tungsten selenide (WSe2), free-standing 2D crystal by PBEsol -> electron affinity (EA) 3.5 eV
TiSiC2 (P63mc) by PBE (remark: doubtful) -> directionally averaged hole effective mass (harmonic mean) 1.629 m₀
vanadium boride (VB) (Fm-3m) by PBEsol -> mean atomic volume 10 Å³/atom [measured: VB (Cmcm): volume 9.43 Å³/atom (diffraction)]
PdSeS (P21/c), -2% uniaxial strain along [001] by rev-vdW-DF2 -> applied uniaxial stress (σ > 0 for tension) -1.999 GPa
simple cubic Sb, at 4.5 GPa by PBEsol -> mean atomic volume 27 Å³/atom [measured: Sb (Pm-3m) at ambient pressure: volume 31.55 Å³/atom (diffraction)]
ordered Si0.5Ge0.5 (P63mc), -4.5% biaxial strain in the (11-20) plane, other dimensions held by Tersoff (force field) (remark: without LO-TO splitting) -> ω_max(Γ) 578 cm-1 [measured: Si0.5Ge0.5 (diamond-type random alloy, Fd-3m): highest zone-centre phonon 490 cm⁻¹ (film, 300 K, Raman scattering)]
B32 LiZn by PBEsol+D3(BJ) (remark: without LO-TO splitting) -> ω_max(Γ) 449 cm-1
hexagonal NiTe by LDA -> average DOS within approximately ±0.2 eV of the Fermi level 0.595 states/eV per atom
CGeSn2 (Pmn21) by PBEsol -> heat of formation 0.5 eV/atom
beta-PtI2 (P21/c), +3% shear strain between [100] and [010] by LDA -> calculated bandgap 0.8 eV
NiAs-type TeZr by LAK -> average DOS within approximately ±0.2 eV of the Fermi level 0.403 states/eV per atom
In3GaBi4 (P-43m), on the lattice of In3GaSb4 by HSE06 -> calculated bandgap 0.0 eV
barium cadmium sulfide (BaCd2S3) (Cmmm), at 1 GPa by RPBE -> mean atomic volume 29 Å³/atom
ordered Sn0.5Si0.5O2 (P2) by MACE-MPA-0 (machine-learned potential) -> lowest Γ-point phonon frequency excluding acoustic modes (imaginary reported as negative) -84.13 cm-1
wurtzite InP by PBE -> lattice parameter along the a axis 4.206 Å, unit-cell parameter c 6.901 Å, density ρ 4.578 g/cm^3, mean nearest-neighbor separation 2.578 Å, minimum first-shell coordination distance d_min of In 2.578 Å, longest center-to-vertex distance in the In coordination polyhedron 2.586 Å [measured: InP (F-43m): density 4.78 g/cm³ (single crystal, 298 K); InP (P63mc): a = 4.142, c = 6.801 Å (nanostructure, X-ray diffraction)]
rock-salt EuTe by PBEsol (remark: doubtful) -> average DOS within approximately ±0.2 eV of the Fermi level 0.036 states/eV per atom, spin polarisation in the vicinity of the Fermi level 98.87 %